Simulation summary

Calculations on K3LaY2Te6 [C2/m] with DFT (PBEsol) yield an average bond length from La to its 6 closest atoms of 3.187 Å and an average bond length from Y to its 6 closest atoms of 3.080 Å. Calculations on Fe3Ge [Fm-3m] (+3% biaxial strain in the (110) plane) with r2SCAN meta-GGA yield a cell volume per atom of 12.2 Å³/atom. In experiments on unstrained Fe3Ge (P63/mmc), the volume is 12.21 Å³/atom (diffraction). With DFT (PBEsol), we obtain for tetragonal NiPtAl2 [No. 123] (-0.8% uniaxial strain along [001]) (remark: without LO-TO splitting) a highest optical phonon frequency at Γ of 344 cm^-1. With r2SCAN meta-GGA, we obtain for rhombohedral BiLuO3 [No. 161] a cell volume per atom of 15.2 Å³/atom. With r2SCAN meta-GGA, we obtain for trigonal NaBaLaBr6 [No. 143] a cell volume per atom of 30.9 Å³/atom. With HSE06 hybrid DFT, we obtain for orthorhombic ZrTiPdPtSi2 [No. 24] a cell volume per atom of 17.6 Å³/atom. With DFT (PBEsol), we obtain for Be2Cd2STe3 [Pmm2] a bulk elastic modulus of 55 GPa. With r2SCAN meta-GGA, we obtain for Li2TlAsI6 [R-3] (-1% uniaxial strain along [0001]) a static εr of 20.6. With RS-DDH, we obtain for rhombohedral Be3MgSeTe3 [No. 160] (-2.4% uniaxial strain along [0001]) a calculated VBM–CBM gap of 2.56 eV. Calculations on orthorhombic Ag2SiTe3 [No. 44] with DFT (PBEsol) yield a bulk elastic modulus of 50 GPa. Calculations on orthorhombic ZrV2Mo3 [No. 65] (on the lattice of TiV2Mo3) with DFT (PBEsol) yield a DOS near EF (about ±0.2 eV) of 0.929 states/eV per atom, an intraband plasma frequency ωp (isotropic average) of 7.447 eV and a ρ × λ (directional average) of 5.662 10⁻¹⁶ Ω m². With HSE06 hybrid DFT, we obtain for orthorhombic Fe2BiSbO8 [No. 71] (+2.4% uniaxial strain along [100]) a net spin moment of 0.00 μ_B/atom. With HSE06 hybrid DFT, we obtain for hexagonal Sr2In2PAs [No. 187] a calculated VBM–CBM gap of 0.00 eV. With DFT (PBEsol), we obtain for tetragonal FeBi2 [No. 140] a single-crystal elastic constant C13 of 61.35 GPa, a single-crystal elastic constant C33 of 128.5 GPa, a single-crystal elastic constant C44 of 19.29 GPa, a maximum site-projected spin moment of 2.484 μ_B, a Hill-averaged Poisson ratio of 0.348 and a longitudinal wave speed cL in a polycrystal of 3.096 km s⁻¹. With DFT (PBEsol), we obtain for NaBeN [Cmce] (remark: without LO-TO splitting) a highest optical phonon frequency at Γ of 999 cm^-1. Calculations on tetragonal MgAlIn2 [No. 119] (+1.5% biaxial strain in the (001) plane) with HSE06 hybrid DFT yield a cell volume per atom of 22.8 Å³/atom.